Q: What does DFT-LDA give for MnPtNi2 [P4/mmm, no. 123]?
A: The magnetization M is 1.0 μ_B/atom.

Q: What does HSE06 hybrid DFT give for lithium chromium oxide [P2/c, no. 13]?
A: The magnetization M is 0.0 μ_B/atom.

When MnCoNiSn (F-43m) is measured, the saturation moment per atom is 1.2 μB (5 K, magnetisation isotherm to 50 kOe).
Q: What does DFT-LDA give for quaternary Heusler MnCoNiSn?
A: The magnetization M is 1.2 μ_B/atom.

Experiment gives SrFeO3 (Pm-3m) a saturation moment per atom of 0.7 μB (in a saturating field, 4 K, pulsed-field magnetization along [111]).
Task: estimate the HISS result for cubic perovskite strontium ferrate(IV) [Pm-3m, no. 221].
Answer: magnetization M 0.8 μ_B/atom

Q: What does HSE12s give for ZrVBi [I4/mmm, no. 139]?
A: The magnetization M is 0.2 μ_B/atom.

As measured, unstrained MnNi3 (Pm-3m) has a saturation moment per atom of 1.015 μB (ordered, annealed 3 weeks at 470 C, extrapolated to infinite field and 0 K, specific magnetization).
Task: estimate the DFT-LDA result for L12 MnNi3 (+2% [001] uniaxial strain, lateral dimensions fixed).
Answer: magnetization M 1.1 μ_B/atom

Q: What does DFT-LDA give for Cr4PdGaS8 [F-43m, no. 216]?
A: The magnetization M is 0.8 μ_B/atom.

Task: estimate the r2SCAN meta-GGA result for Cr3WSb8 [P422] (-3.6% biaxial strain in the (110) plane).
Answer: magnetization M 0.8 μ_B/atom

Task: estimate the rVV10 result for Cu2WBr6 [R-3, no. 148] (remark: doubtful).
Answer: magnetization M 0.2 μ_B/atom

Q: What does SOGGA give for CoCuAg8 [Cmmm] (remark: not the ground state)?
A: The magnetization M is 0.1 μ_B/atom.

Task: estimate the DFT (PBEsol) result for Sc2MnRu3Si4 [C222, no. 21] (remark: doubtful: it relaxed to a cell whose proportions differ from the given one's by over 8%).
Answer: magnetization M 0.2 μ_B/atom

Task: estimate the SCAN+rVV10 result for MnRh [Pm-3m] (+1.6% biaxial strain in the (110) plane).
Answer: magnetization M 2.1 μ_B/atom

Task: estimate the LDA (VWN) result for VSTe [P3m1, no. 156].
Answer: magnetization M 0.3 μ_B/atom

Task: estimate the r2SCAN+rVV10 result for TaIrCoNi [I-4m2, no. 119].
Answer: magnetization M 0.4 μ_B/atom

When Mn2CoAl (F-43m) is measured, the saturation moment per atom is 0.5 μB (polycrystal, 5 K, SQUID magnetometry).
Task: estimate the HSE06 hybrid DFT result for Mn2CoAl [P4mm, no. 99] (remark: doubtful: it relaxed to a cell whose proportions differ from the given one's by over 8%).
Answer: magnetization M 2.5 μ_B/atom

Q: What does DFT (PBEsol) give for CoPdAs [F-43m, no. 216] (cell parameters taken from RuPdAs)?
A: The magnetization M is 0.0 μ_B/atom.

Experimentally, unstrained Fe0.25Pt0.75 (alloy, Fm-3m) has a saturation moment per atom of 0.94 μB (4.2 K, magnetization).
Q: What does HSE06 hybrid DFT give for L12 FePt3 [Pm-3m, no. 221] (under uniaxial strain of +1.5% in the [110] direction) (remark: not the ground state)?
A: The magnetization M is 1.3 μ_B/atom.

Task: estimate the PBEsol+SOC result for cerium oxytelluride [P-3m1, no. 164].
Answer: magnetization M 0.4 μ_B/atom

Task: estimate the DFT (PBEsol) result for ScRuCo2C [P4/mmm, no. 123] (+2% isotropic strain within the (001) plane).
Answer: magnetization M 0.2 μ_B/atom

Q: What does OFR2 give for FeCo4Mn [P6/mmm, no. 191] (under uniaxial strain of +1.2% in the [0001] direction) (remark: doubtful)?
A: The magnetization M is 0.7 μ_B/atom.

Task: estimate the HSE06 hybrid DFT result for CuCoP [P4/nmm, no. 129].
Answer: magnetization M 0.2 μ_B/atom

Q: What does DFT (PBEsol) give for Zr2TiCo6Sn3 [Immm]?
A: The magnetization M is 0.5 μ_B/atom.

Q: What does r2SCAN+rVV10 give for AlCo3Ge2 [P6/mmm] (on the lattice of SnCo3Ge2)?
A: The magnetization M is 0.1 μ_B/atom.

Measurements on unstrained FeGe (B20, P213) find a saturation moment per atom of 0.5 μB (bulk, field-saturated helimagnet).
Q: What does r2SCAN meta-GGA give for hexagonal iron germanide (+3% isotropic strain within the (10-10) plane)?
A: The magnetization M is 1.2 μ_B/atom.